Calculated properties

BaZnAlF7 (C2/c)
functional: r2SCAN
compression modulus: 55 GPa

TaYb2N3(101) slab (C2/c)
functional: r2SCAN
E_surf: 1.1 J m-2

Co2NiPt (P4/mmm)
functional: r2SCAN
formation energy: 0.0 eV/atom

Sr8O9(11-26) slab (R-3m)
functional: r2SCAN
E_surf: 0.8 J m-2

Al4Tb3PrCa4Te16 (P1)
functional: HSE06
remark: 4f levels left out
computed minimum vertical gap between the valence and conduction bands: 1.99 eV
bandgap calculated with spin–orbit coupling (SOC): 1.63 eV

NiAs-type magnesium sulphide
functional: HSE06
computed bandgap energy: 4.5 eV

Pt4PrB (P6/mmm)
functional: r2SCAN
formation energy: -0.8 eV/atom

Ga2InRbF8 (Pmmn)
functional: r²SCAN+rVV10
theoretical density: 4.72 g/cm3
energy above the lowest-energy combination of other phases: 5 meV atom⁻¹
cohesion energy: 4.21 eV/atom

IrSr4O6(10-10) slab (R-3c)
functional: r2SCAN
E_surf: 1.1 J m-2

Ga3Zn5Th8Si10 (P3m1), compare: mixture
functional: BEEF-vdW against the same mixture relaxed again
ΔE vs. competing-phase mixture (BEEF-vdW): 34 meV atom⁻¹

Lu3C2 (C2/m), (30-1) surface
functional: r2SCAN
E_surf: 1.2 J m-2

Ni2AcAs2 (Pnma)
functional: r2SCAN
modulus of rigidity: 51 GPa
Young modulus: 132 GPa

Sc4Ge3Se (Cmcm)
functional: r2SCAN
theoretical density: 5.10 g/cm3
energy above the lowest-energy combination of other phases: 22 meV atom⁻¹
cohesion energy: 4.92 eV/atom
electronic density of states at the Fermi level N(EF): 0.47 per eV per atom

WCoYO6 (Pna2_1)
functional: r2SCAN
net magnetic moment μ: 0.0 μ_B/atom

Y3O4 (R-3m)
functional: r2SCAN
volume: 14 Å³ per atom

Y2MoO6 (C2/c)
functional: r2SCAN
volume: 13 Å³ per atom
experimental value: volume = 12.70 Å³/atom (diffraction)

NbNa2KS4 (P-42_1c)
functional: r²SCAN+rVV10
theoretical density: 2.64 g/cm3
energy above the lowest-energy combination of other phases: -7 meV atom⁻¹
cohesion energy: 4.14 eV/atom

Sn5SrAs4 (P2/m)
functional: r2SCAN
volume: 27 Å³ per atom

Ir2Ru2Si3P (P2_1/c)
functional: r2SCAN
net magnetic moment μ: 0.0 μ_B/atom

O3-sodium ferrite(10-14) slab
functional: r²SCAN+U+rVV10
ionisation energy: 4.3 eV

Cd3Te2S (P3m1)
functional: r²SCAN+rVV10
formation energy: -0.6 eV/atom

Sc2Fe3Y3O12 (Ia-3d)
functional: r²SCAN+U
volume: 12 Å³ per atom

Pd4AsS7 (P1)
functional: r2SCAN
formation energy: -0.3 eV/atom

HfLi8O6 (R-3), neutral oxygen vacancy, O-rich limit
functional: r2SCAN
ΔEf: 7.3 eV

InCuSeS(012) slab (I2_12_12_1)
functional: r2SCAN
E_surf: 0.5 J m-2

Cd2Hf5B8 (P-3m1)
functional: r2SCAN
theoretical density: 10.95 g/cm3
energy above the lowest-energy combination of other phases: 5 meV atom⁻¹
cohesion energy: 6.43 eV/atom
electronic density of states at the Fermi level N(EF): 0.16 per eV per atom

Au3Cu3Cs2S4 (P-3m1)
functional: r²SCAN+rVV10
computed bandgap energy: 1.7 eV

Sr11Mg24Sb24 (R-3)
functional: r2SCAN
mean energy for a set of vacant lattice sites: 2.00 eV

RbHTe2O6F2 (P1)
functional: HSE06
computed bandgap energy: 4.4 eV

Al6Zr6NaC9Sb2 (P-3m1)
functional: r²SCAN+rVV10
largest {hkl} Wulff area fraction: 59 %
elongation of the Wulff polyhedron: 1
sphericity Ψ of the equilibrium particle shape: 0.74

Cu16GeB16Se15S16 (P1)
functional: r²SCANh
formation energy: -0.3 eV/atom

L12 Au3Ag(111) slab (Pm-3m), slab: large
functional: the study of adsorption in BEEF-vdW (on RPBE's structures)
BEEF-vdW ensemble spread in ΔE_ads(COOH): 0.19 eV
BEEF-vdW ensemble spread in ΔE_ads(HCOO): 0.23 eV
spread of the binding energy difference between adsorbed COOH and HCOO across the BEEF-vdW ensemble: 0.18 eV